DFT results

- kesterite Cu2ZnGeS4 (I-4), Ni substituting for Cu (site 2 of 2), 12.5% Ni: DFT (PBEsol) (remark: doubtful) calculated widest gap near the Fermi level 0.321 eV; vs experiment: undoped Cu2ZnGeS4 (I-4): band gap = 2.25 eV (single crystal, spectroscopic ellipsometry at room temperature)
- AgNCO (P21/m), Ni substituting for Ag, 1 in 8: HSEsol calculated widest gap near the Fermi level 2.601 eV, calculated gap between filled and empty levels 2.601 eV, net spin moment of the cell 1 μB, largest spin moment on one atom 0.941 μB
- Li₂Nb₂Se₃S (P3m1), Ti replacing Nb (Ti_Nb) (next to 3 S and 3 Se), site fraction 1/8: DFT (r2SCAN) calculated widest gap near the Fermi level 0.640 eV, calculated gap between filled and empty levels 0.000 eV
- LiBC2O4F2 (Cmcm), neutral C vacancy, 40-atom cell: DFT (r2SCAN) calculated widest gap near the Fermi level 3.321 eV, calculated gap between filled and empty levels 3.321 eV
- Y₂H₂ClI₃ (P3m1), Se replacing Cl (Se_Cl), site fraction 1/4: HSE06+D3(BJ) (remark: doubtful: the cell isn't fully relaxed) calculated widest gap near the Fermi level 2.990 eV, calculated gap between filled and empty levels 0.434 eV, net spin moment of the cell 1 μB, largest spin moment on one atom 0.548 μB
- VInSbF₆ (P3): HSE03 calculated widest gap near the Fermi level 2.298 eV, calculated gap between filled and empty levels 2.298 eV, largest spin moment on one atom 2.692 μB
- Ba₂CdSb₂ (Cmc2₁), neutral Ba self-interstitial (Baᵢ), supercell of 30 atoms: SCAN+rVV10 calculated widest gap near the Fermi level 0.604 eV, calculated gap between filled and empty levels 0.000 eV
- KScS₂ (R-3m), As replacing S (As_S), site fraction 1/14: hybrid DFT (HSE06) calculated widest gap near the Fermi level 1.528 eV, calculated gap between filled and empty levels 0.513 eV, net spin moment of the cell 1 μB, largest spin moment on one atom 0.319 μB
- AuSbOS (P21), neutral S vacancy (3-fold site), 32-atom cell: DFT (PBEsol) calculated widest gap near the Fermi level 1.130 eV, calculated gap between filled and empty levels 1.130 eV
- calcium magnesium nitride (CaMg₂N₂) (P-3m1), P replacing N (P_N), site fraction 1/18: hybrid DFT (HSE06) calculated widest gap near the Fermi level 2.948 eV, calculated gap between filled and empty levels 2.948 eV; vs experiment: undoped CaMg2N2 (P-3m1): band gap = 3.25 eV (powder, optical reflectance)
- RbFeO6I (P312), neutral O interstitial, 27-atom cell: hybrid DFT (HSE06) (remark: doubtful) calculated widest gap near the Fermi level 2.452 eV, calculated gap between filled and empty levels 2.452 eV, net spin moment of the cell 4 μB, largest spin moment on one atom 1.960 μB
- ordered PbSe₀.₇₅Te₀.₂₅ (Cmmm), S replacing Te (S_Te), site fraction 1/4: hybrid DFT (HSE06) calculated widest gap near the Fermi level 0.728 eV, calculated gap between filled and empty levels 0.728 eV
- germanium diarsenide (GeAs₂), neutral Ge-on-As antisite (Ge_As) (site 4 of 4) in a sheet, supercell of 48 atoms: DFT-LDA (remark: doubtful: the moment doesn't fit the electron count, so bands are partly filled on this k-mesh) calculated widest gap near the Fermi level 0.736 eV, calculated gap between filled and empty levels 0.000 eV
- Pb2SnSe2Te (P3m1): hybrid DFT (HSE06) calculated widest gap near the Fermi level 0.679 eV, calculated gap between filled and empty levels 0.679 eV
- InGaAl₂P₄ (Pmm2): GW (G₀W₀@PBE) calculated widest gap near the Fermi level 1.849 eV, calculated gap between filled and empty levels 1.849 eV
- 1T-platinum disulphide: HSE06+D3(BJ) (remark: doubtful: it relaxed to a cell whose proportions differ from the given one's by over 8%) calculated widest gap near the Fermi level 0.664 eV, calculated gap between filled and empty levels 0.664 eV; vs experiment: band gap = 0.7 eV (powder, quoted from Hulliger)
- ScIn3Ga4N8 (Pm), As substituting for N (site 8 of 8), 1 in 16: HISS calculated widest gap near the Fermi level 2.007 eV, calculated gap between filled and empty levels 2.007 eV
- KNaPH (P3m1): M08-SO calculated widest gap near the Fermi level 2.981 eV, calculated gap between filled and empty levels 2.981 eV
- hexagonal LiO (P63/mmc), Zn substituting for Li (site 1 of 2), 1 in 36: hybrid DFT (HSE06) calculated widest gap near the Fermi level 3.135 eV, calculated gap between filled and empty levels 0.551 eV, net spin moment of the cell 1 μB, largest spin moment on one atom 0.073 μB; vs experiment: undoped LiO (P63/mmc): optical gap = 3.0 eV (powder, 295 K, UV/Vis diffuse reflectance)
- Al₃BP₂As₂ (Pmm2): DFT-LDA calculated widest gap near the Fermi level 0.631 eV, calculated gap between filled and empty levels 0.631 eV
- scheelite lanthanum orthoniobate: M06-SX calculated widest gap near the Fermi level 6.480 eV, calculated gap between filled and empty levels 6.480 eV; vs experiment: LaNbO4 (monoclinic fergusonite, C2/c): band gap = 4.35 eV (powder, UV-vis diffuse reflectance)
- Cs₂GeAs₂ (Ibam), S replacing As (S_As), site fraction 1/12: hybrid DFT (HSE06) calculated widest gap near the Fermi level 0.814 eV, calculated gap between filled and empty levels 0.814 eV, net spin moment of the cell 1 μB, largest spin moment on one atom 0.198 μB
- magnesium boronitride (Mg₃BN₃) (P6₃/mmc): HSE12 calculated widest gap near the Fermi level 2.872 eV, calculated gap between filled and empty levels 2.872 eV
- Ag2GeS3 (Cm), Mg substituting for Ag, 1 in 12: PBEsol+D3(BJ) calculated widest gap near the Fermi level 0.390 eV, calculated gap between filled and empty levels 0.000 eV; vs experiment: undoped Ag2GeS3 (Cmc21): band gap = 2.04 eV (powder, UV-vis diffuse reflectance)
- 1T-SnSe2 (P-3m1), Be substituting for Sn, 1 in 9: HSE06+D3(BJ) calculated widest gap near the Fermi level 0.808 eV, calculated gap between filled and empty levels 0.000 eV; vs experiment: undoped SnSe2 (P-3m1): band gap = 1.0 eV
- alpha-dimagnesium tricarbide, Au replacing Mg (Au_Mg), site fraction 1/12: DFT (r2SCAN) (remark: doubtful: the moment doesn't fit the electron count, so bands are partly filled on this k-mesh) calculated widest gap near the Fermi level 1.307 eV, calculated gap between filled and empty levels 0.000 eV
- CsKNaP (P-3m1), neutral K-on-Na antisite (K_Na), supercell of 32 atoms: hybrid DFT (HSE06) calculated widest gap near the Fermi level 0.903 eV, calculated gap between filled and empty levels 0.903 eV
- CsRbLi₄Sb₂ (Pmm2), neutral vacancy on the Rb sublattice (V_Rb), supercell of 32 atoms: DFT-LDA calculated widest gap near the Fermi level 0.839 eV, calculated gap between filled and empty levels 0.000 eV
- TiS3 (P21/m), Co substituting for Ti, 12.5% Co: hybrid DFT (HSE06) (remark: doubtful: the run may have ended in a false, metastable or unconverged electronic or spin state) calculated widest gap near the Fermi level 1.007 eV, calculated gap between filled and empty levels 0.000 eV, largest spin moment on one atom 0.123 μB; vs experiment: undoped TiS3 (P21/m): band gap = 1.3 eV
- thortveitite-type lutetium disilicate, Ta replacing Lu (Ta_Lu), site fraction 1/6: hybrid DFT (HSE06) calculated widest gap near the Fermi level 4.445 eV, calculated gap between filled and empty levels 1.695 eV, net spin moment of the cell 2 μB; vs experiment: undoped Lu2Si2O7 (C2/m): optical gap = 7.15 eV (10 K, exciton peak in synchrotron VUV luminescence excitation)
- ordered Mg₀.₅Zn₀.₅Se (Cm), neutral vacancy on the Mg sublattice (V_Mg) (site 2 of 4), supercell of 32 atoms: revM11 (remark: doubtful: the run may have ended in a false, metastable or unconverged electronic or spin state) calculated widest gap near the Fermi level 1.564 eV, calculated gap between filled and empty levels 0.000 eV
- Ga₄PAsSb₂ (I-4): DFT (PBEsol) calculated widest gap near the Fermi level 0.449 eV, calculated gap between filled and empty levels 0.449 eV